First-principles data

Calculations on KFeO2 (Pbca) with r2SCAN meta-GGA yield a unit-cell parameter b of 11.166 angstrom and a c-axis length of 15.896 angstrom. In the lab, it shows a = 5.577, b = 11.227, c = 15.89 Å (diffraction, on the paper's own axes).